Formula & Symmetry & Case & Functional & Remark & Result & observed \\
\hline
W2Mo2S7Se & Cm & - & MACE-MPA-0+D3(BJ) (machine-learned potential) & - & formation enthalpy -0.9 eV atom⁻¹ & - \\
WTiTe4 & P-6m2 & on the lattice of NbWTe4 & optB88-vdW & - & electronic density of states near the Fermi level (within about 0.2 eV) 0.335 states/eV per atom & - \\
Zn3HgCdTe5 & Cc & - & DFT-PBEsol & - & mass density 6.316 g/cm³; average nearest-neighbor distance 2.660 Å; lattice constant a 7.638 Å; lattice parameter b 21.98 Å; lattice constant c 7.638 Å; β (conventional cell) 109.8 degrees & - \\
NaInO & P4/mmm & - & SevenNet-l3i5 (machine-learned potential) & - & lowest Γ-point phonon frequency excluding acoustic modes (imaginary reported as negative) 62.22 cm⁻¹ & - \\
PtIrW2 & Pmm2 & - & DFT-PBE & - & lattice constant a 2.779 Å; lattice parameter b 4.491 Å; lattice constant c 4.914 Å; mass density 20.45 g/cm³; average nearest-neighbor distance 2.755 Å & - \\
wurtzite gallium nitride & - & - & GFN1-xTB (tight binding) & - & mean atomic volume 13 Å3/atom & volume = 11.52 Å³/atom (diffraction) \\
InAuSTe & R3m & at 1.5 GPa & DFT-PBE & - & lattice constant a 4.300 Å; lattice constant c 21.26 Å; mass density 6.900 g/cm³; average nearest-neighbor distance 2.558 Å; shortest center-to-vertex distance in the Te coordination polyhedron 2.846 Å; distance from Te to its farthest first-shell neighbor 2.846 Å & - \\
Ti2MoRu & P4/mmm & - & DFT-PBEsol & - & bulk resistivity × MFP, basal plane 6.203 10⁻¹⁶ Ω m²; out-of-plane (c-axis) ρλ product 8.189 10⁻¹⁶ Ω m² & - \\
SnSiO4 & Cmmm & +1.6% biaxial strain in the (001) plane & PET-OMAD-S (machine-learned potential) & - & mean atomic volume 10 Å3/atom & - \\
CaSb2Co2O7 & C2 & - & PBE+U & - & lattice constant a 9.507 Å; lattice parameter b 5.336 Å; lattice constant c 8.332 Å; β (conventional cell) 111.8 degrees & - \\
LaLuTe6 & - & 2D sheet, +2.4% biaxial strain in its plane & DFT-PBEsol & doubtful & electronic density of states near the Fermi level (within about 0.2 eV) 0.309 states/eV per atom & - \\
Heusler Pd2MnGe & Fm-3m & +3% biaxial strain in the (001) plane & DFT (LDA) & - & electronic density of states near the Fermi level (within about 0.2 eV) 0.621 states/eV per atom; Fermi velocity averaged over the Fermi surface 4.504 10⁵ m/s; DOS spin polarization near EF -19.63 %; largest local spin magnetic moment μ_spin 3.632 Bohr magnetons & - \\
TiRbCsF6 & P3m1 & - & DFT-PBEsol & - & lattice constant a 6.041 Å; lattice constant c 4.914 Å; mass density 4.066 g/cm³; average nearest-neighbor distance 2.138 Å & - \\
Hf2LaKO6 & Amm2 & started as Amm2 & DFT-r2SCAN & doubtful: it includes the strain energy of another functional's geometry & formation enthalpy -3.5 eV atom⁻¹ & - \\
GdScO3 & P3m1 & - & MACE-MPA-0 (machine-learned potential) & - & stiffness matrix element C11 222.0 GPa; stiffness matrix element C12 142.7 GPa; stiffness matrix element C13 92.62 GPa; stiffness matrix element C33 161.9 GPa; stiffness matrix element C44 70.05 GPa & - \\
CoNiSi2 & P4/mmm & -1.2% biaxial strain in the (100) plane & DFT (LDA) & - & electronic density of states near the Fermi level (within about 0.2 eV) 0.497 states/eV per atom; E(ε) − E(0) 1.057 meV/atom; mean in-plane normal stress in the tension-positive convention -1.214 GPa & - \\
VTaCdO6 & P-1 & P-1 order with 33% unlike pairs & PBE+U & doubtful: it includes the strain energy of another functional's geometry & E − E(Cm ordering) -8.397 meV/atom & - \\
Hg2Sb2Te5 & P-3m1 & P-3m1 order with 43% unlike pairs & DFT-r2SCAN & doubtful: it includes the strain energy of another functional's geometry & energy per atom referenced to the P-3m1-ordered phase with 29% unlike pairs 32.85 meV/atom & - \\
Zr2Ni2In & P4/mbm & - & DFT-PBEsol & - & electronic density of states near the Fermi level (within about 0.2 eV) 0.622 states/eV per atom & - \\
ZnB4In & Pmmm & - & DFT-PBEsol & - & formation enthalpy 0.4 eV atom⁻¹ & - \\
SnSi3Ge4 & Amm2 & +1.2% uniaxial strain along [010] & DFT-HSE06 & - & computed minimum direct energy gap 0.629 eV & - \\
ZrGeSi2O8 & P2/m & -1% biaxial strain in the (100) plane & PET-OMat-S (machine-learned potential) & - & mean atomic volume 10 Å3/atom & - \\
VHfO4 & Pc & -1% biaxial strain in the (001) plane & DFT-PBEsol & - & lattice constant a 4.841 Å; lattice parameter b 4.803 Å; lattice constant c 5.335 Å; mass density 7.905 g/cm³; average nearest-neighbor distance 1.888 Å; shortest center-to-vertex distance in the V coordination polyhedron 1.808 Å & - \\
h-boron nitride & P6_3/mmc & - & rev-vdW-DF2 & - & formation enthalpy -1.4 eV atom⁻¹ & formation enthalpy = -252.3 kJ/mol (hexagonal, 300 K) \\
AlV2Y2Sb & Amm2 & - & DFT-PBE & not the ground state & magnetic moment per atom 0.6 μB/atom & - \\
V2TiHfO8 & C222 & - & DFT-r2SCAN & - & largest local spin magnetic moment μ_spin 0.848 Bohr magnetons & - \\
ZnSiN2 & P3m1 & +1% uniaxial strain along [0001] & PET-MAD-S 1.6 (machine-learned potential) & - & E(ε) − E(0) 1.259 meV/atom; longitudinal stress in uniaxial tension (+) or compression (−) 3.752 GPa & - \\
HfSrO2 & R3m & - & vdW-DF-C09 & - & computed energy gap 0.4 eV & - \\
Ni5CrO8 & R-3m & - & PBE+U & - & lattice constant a 5.852 Å; lattice constant c 14.73 Å & - \\
Al2Ga2InAs5 & I-4m2 & +3% biaxial strain in the (001) plane & DFT-PBEsol & - & E(ε) − E(0) 12.25 meV/atom; mean in-plane normal stress in the tension-positive convention 2.721 GPa & - \\
LiTaO3 & C2/c & -3% biaxial strain in the (100) plane & DFT-PBE & - & lattice constant a 5.727 Å; lattice parameter b 8.606 Å; lattice constant c 9.683 Å; mass density 6.578 g/cm³; average nearest-neighbor distance 1.954 Å; shortest center-to-vertex distance in the Li coordination polyhedron 1.947 Å & unstrained LiTaO3 (trigonal, R3c): density = 7.45 g/cm³ (single crystal, 298 K) \\
EuGd2Ta2O9 & I4/mmm & - & PBE+U & - & lattice constant a 3.944 Å; lattice constant c 25.13 Å & - \\